First-principles data

| crystal | symmetry | system | method | remark | mean atomic volume [Å^3/atom] | experiment |
|---|---|---|---|---|---|---|
| CuF2 | Pa-3 | - | BEEF-vdW | - | 11.0 | CuF2 (P21/c): volume = 11.57 Å³/atom (diffraction) |
| Rb2NaMnH6 | P-3m1 | - | GGA-PBEsol | - | 17.2 | - |
| S | I4/mmm | at a pressure of 2 GPa | LDA | - | 19.3 | S (Fddd) at ambient pressure: volume = 25.76 Å³/atom (298 K, diffraction) |
| Zn2SnPbAs2Sb2 | P1 | - | PET-OMAD-S (machine-learned potential) | - | 28.5 | - |
| InAlWS6 | P-31c | - | r²SCAN | - | 20.1 | - |
| beta-NiMn | - | - | MEAM (force field) | - | 11.7 | volume = 13.23 Å³/atom (diffraction) |
| Zn2PtO4 | Cmmm | - | GGA-PBEsol | - | 11.4 | - |
| AgNa4Cl5 | Immm | - | GGA-PBEsol | - | 21.6 | - |
| Ba4PtPd | C2/m | - | HSE | - | 46.8 | - |
| Nb2PtPd3 | Pmm2 | +1.5% biaxial strain in the (100) plane | r²SCAN | - | 15.9 | - |
| Pt2PdFe9 | P4/mmm | uniaxially strained by -1.5% along [001] | PET-OMat-S (machine-learned potential) | - | 13.0 | - |
| Ti4PtNiAl6 | Imm2 | - | MACE-MPA-0 (machine-learned potential) | - | 15.2 | - |
| HfTiNi2Cu2In2 | P-4m2 | P-4m2 ordering, 33% unlike pairs | GGA-PBEsol | - | 15.3 | - |
| Fe7Pd9 | I4/mmm | - | HISS | not the ground state | 14.9 | - |
| C12H12O4 | C2/m | - | LDA | - | 7.9 | volume = 9.20 Å³/atom (293 K, diffraction) |
| K2PbMnV2O8 | P-3m1 | - | GGA-PBEsol | - | 14.0 | - |
| Cu2MgCl4 | Aem2 | at a pressure of 1 GPa | GFN1-xTB (tight binding) | - | 21.7 | - |
| Hf2TaS5Te | P3m1 | (0001) in-plane biaxial strain of +1.6% | rVV10 | - | 23.5 | - |
| Sc3HfCo4 | Pmmm | spins alternating (100) planes | GGA-PBEsol | - | 14.7 | - |
| Sr2Os4GeP3 | Amm2 | at a pressure of 6 GPa | GGA-PBEsol | - | 16.8 | - |
| Ca2FeRu3Si2P2 | Cm | - | PET-OMat-S (machine-learned potential) | - | 16.2 | - |
| Hf2Zr2Se7Te | Pm | - | rev-vdW-DF2 | - | 25.7 | - |
| LiScRhSb | F-43m | - | AM05 | - | 16.1 | - |
| ErRu2GaC | Cmcm | - | PET-OMat-S (machine-learned potential) | - | 15.7 | - |